Q: What does r2SCAN give for Pd3Ni7 in #12?
A: The mean atomic volume is 12.0 Å³/atom.

Task: estimate the optPBE-vdW result for D019 WCo3.
Answer: mean atomic volume 11.6 Å³/atom
Experimentally, it has a volume of 11.69 Å³/atom (diffraction).

Q: What does r2SCAN give for Ba3HfZr2P6 in #12?
A: The mean atomic volume is 24.9 Å³/atom.

Task: estimate the PET-OMat-S (machine-learned potential) result for Ir4Pt4Cu3Ni3 in #1.
Answer: mean atomic volume 13.6 Å³/atom

Q: What does r2SCAN+rVV10 give for WHfTe4 in Cm?
A: The mean atomic volume is 27.1 Å³/atom.

Task: estimate the PET-OMAD-S+D3(BJ) (machine-learned potential) result for In2Al3GaSe6 in Cm.
Answer: mean atomic volume 24.4 Å³/atom

Q: What does HSE06 give for Hf2Fe2IrRhAlIn in I212121?
A: The mean atomic volume is 15.1 Å³/atom.

Q: What does r2SCAN+rVV10 give for Mo2W6Cr in Immm?
A: The mean atomic volume is 15.3 Å³/atom.

Task: estimate the r2SCAN result for ordered Sc4Se1.5S1.5 in #12.
Answer: mean atomic volume 20.7 Å³/atom

Task: estimate the SevenNet-0 (machine-learned potential) result for HfZrTiNi4As3P in #6.
Answer: mean atomic volume 15.4 Å³/atom

Task: estimate the MACE-MPA-0 (machine-learned potential) result for BaAlGa3O7 in #173.
Answer: mean atomic volume 12.9 Å³/atom

Q: What does r2SCAN give for Cu2CdGeSe2S2 in #42?
A: The mean atomic volume is 21.4 Å³/atom.

Task: estimate the MACE-MPA-0 (machine-learned potential) result for RuIrO4 in #109.
Answer: mean atomic volume 11.0 Å³/atom

Task: estimate the PBEsol result for MnFe2PtPd2 in #2.
Answer: mean atomic volume 13.6 Å³/atom

Q: What does r2SCAN give for CrGe in P6/mmm?
A: The mean atomic volume is 14.9 Å³/atom.

Task: estimate the PBEsol result for Hf3C2N in #164.
Answer: mean atomic volume 12.0 Å³/atom